- tetragonal CoMn4Ti5 (P4/mmm): GGA-PBEsol volume 13 Å³ per atom
- tetragonal Ag6LaSi2 (P4/mmm): LDA volume 18 Å³ per atom
- hexagonal YbRbS2 (P6_3/mmc): MACE-MPA-0 (machine-learned potential) (remark: doubtful: it relaxed to a cell whose proportions differ from the given one's by over 8%) volume 30 Å³ per atom [observed: YbRbS2 (R-3m): volume 26.11 Å³/atom (293 K, diffraction)]
- tetragonal SnIn4Ni3 (P4mm), +0.75% uniaxial strain along [110]: GGA-PBEsol volume 18 Å³ per atom